First-principles data

Calculations on tetragonal V5RhZn2 [P-4m2, #115] with MACE-MPA-0 (machine-learned potential) yield an incompressibility of 145 GPa. Calculations on tetragonal ZnCd4In2S8 [I-4m2, #119] with DFT (PBEsol) yield an incompressibility of 48 GPa. Calculations on cubic CoRu7 [Fm-3m, #225] with DFT (PBEsol) yield an incompressibility of 333 GPa. Calculations on rhombohedral Ga5P2AsSb2 [R3m, #160] with DFT (PBEsol) yield an incompressibility of 64 GPa. Calculations on monoclinic HfMnFe6Al4 [C2/m, #12] with DFT (PBEsol) yield an incompressibility of 193 GPa. With DFT (PBEsol), we obtain for PdNiB2 [Pmn21] an incompressibility of 255 GPa. Calculations on Sc2In2AlN5 [R-3m] with PET-OMAD-S (machine-learned potential) yield an incompressibility of 195 GPa. Calculations on cubic Tl2NaIrF6 [Fm-3m, #225] with DFT (PBEsol) yield an incompressibility of 51 GPa. With PET-MAD-S 1.6+D3(BJ) (machine-learned potential), we obtain for CsNa2CuO2 [I4/mmm] an incompressibility of 42 GPa. Calculations on hexagonal TaPdS2 [P-6m2, #187] with DFT (PBEsol) yield an incompressibility of 129 GPa. With hybrid DFT (HSE06), we obtain for BaSrICl3 [R3m] an incompressibility of 20 GPa. With DFT (LDA), we obtain for cubic Hf2MoPd [Fm-3m, #225] an incompressibility of 191 GPa. With SevenNet-l3i5+D3(BJ) (machine-learned potential), we obtain for hexagonal BiCuO2 [P63/mmc, #194] an incompressibility of 105 GPa. Calculations on ZrPdNiSn [F-43m] with hybrid DFT (HSE06) yield an incompressibility of 158 GPa. With PET-MAD-S 1.6 (machine-learned potential), we obtain for BaLuCuSe3 [Cmcm] an incompressibility of 52 GPa. Calculations on VNb [Fd-3m] with DFT (PBEsol) yield an incompressibility of 184 GPa. As measured, VNb (alloy, Im-3m) has a bulk modulus of 153.8 GPa (from elastic constants measured by in-situ neutron diffraction). Calculations on tetragonal YHfZn4 [P4/mmm, #123] with DFT (PBEsol) yield an incompressibility of 90 GPa. Calculations on orthorhombic TaNb2Au6In3 [Cmmm, #65] with DFT (PBEsol) yield an incompressibility of 143 GPa. Calculations on hexagonal Ti2PtCuAl2 [P-6m2, #187] with EAM (force field) yield an incompressibility of 94 GPa. Calculations on monoclinic ZnHgSSe [Cc, #9] with MACE-MPA-0 (machine-learned potential) yield an incompressibility of 52 GPa. Calculations on Ba2YO4 [I4/mmm] with SevenNet-0 (machine-learned potential) yield an incompressibility of 82 GPa. With DFT (r2SCAN), we obtain for monoclinic CsRbAu2Br2F4 [Cm, #8] (remark: doubtful: it relaxed to a cell whose proportions differ from the given one's by over 8%) an incompressibility of 11 GPa. With MACE-MPA-0 (machine-learned potential), we obtain for hexagonal YHf2Al6 [P6/mmm, #191] an incompressibility of 99 GPa. Calculations on monoclinic Na2LaBiTe3S [Pm, #6] with DFT (PBEsol) yield an incompressibility of 30 GPa. Calculations on hexagonal V3Mo3Ge2Si [P-62m, #189] with SevenNet-0 (machine-learned potential) yield an incompressibility of 194 GPa. With DFT (PBEsol), we obtain for tetragonal ordered RuGe0.4Si0.6 [P4/mmm, #123] an incompressibility of 260 GPa. With DFT (PBEsol), we obtain for tetragonal Rb2CdGeS4 [I-4, #82] an incompressibility of 27 GPa. Calculations on trigonal Co2ZnGe2 [P-3m1, #164] with hybrid DFT (HSE06) yield an incompressibility of 162 GPa. Calculations on rhombohedral TaW2N3 [R32, #155] with DFT (PBEsol) yield an incompressibility of 393 GPa. Calculations on YIrGa5 [P4/mmm] with hybrid DFT (HSE06) yield an incompressibility of 98 GPa. With DFT (PBEsol), we obtain for TiPd2Sn [P4/mmm] an incompressibility of 146 GPa. With PET-MAD-S 1.6 (machine-learned potential), we obtain for trigonal Cd6S5Se [P3m1, #156] an incompressibility of 59 GPa.